Computed values

At the HSE06 level, Al4Se3Po2 (C2/m) shows a theoretical energy gap of 0.00 eV.

Experimentally, unstrained V2AlC (MAX phase, P63/mmc) has a band gap of 0 eV (a metal, no gap). At the HSE06 level, 211 MAX phase V2AlC (+3% uniaxial strain along [1-100]) shows a theoretical energy gap of 0.00 eV.

According to optB86b-vdW, Ba2Nb2O7 (C2/m) has a theoretical energy gap of 4.29 eV.

At the HSE06 level, ordered ZrAl0.5In0.5 (I4/mmm) (on the lattice of Zr2ZnIn) shows a theoretical energy gap of 0.00 eV.

Measurements on MgGeO3 (Pbca) find an optical gap of 5.68 eV (polycrystal, 295 K, diffuse reflectance). At the HISS+SOC level, clinopyroxene MgGeO3 (C2/c) shows a theoretical energy gap of 5.70 eV.

According to LAK, ordered PbGe0.4Si0.6 (R3m) (on the lattice of Sn5Ge2Si3) has a theoretical energy gap of 0.00 eV.

According to SOGGA, BiSb3 (R-3m) has a theoretical energy gap of 0.00 eV.

In experiments on BeSe (F-43m), the band gap is 4.0 eV. According to HSE06, zinc-blende BeSe (F-43m) has a theoretical energy gap of 3.52 eV.

According to B3PW91, Ga2In2Te5Se (Cm) has a theoretical energy gap of 1.24 eV.

According to r2SCAN, LuScNb2O8 (I-4m2) has a theoretical energy gap of 4.06 eV.

In the lab, unstrained TiN (rock-salt (B1), Fm-3m) shows a band gap of 0 eV (a metal, no gap). At the r2SCAN level, TiN (+2.4% biaxial strain in the (111) plane) shows a theoretical energy gap of 0.00 eV.

At the SCAN+rVV10 level, GaAl6P2As5 (R3m) shows a theoretical energy gap of 1.55 eV.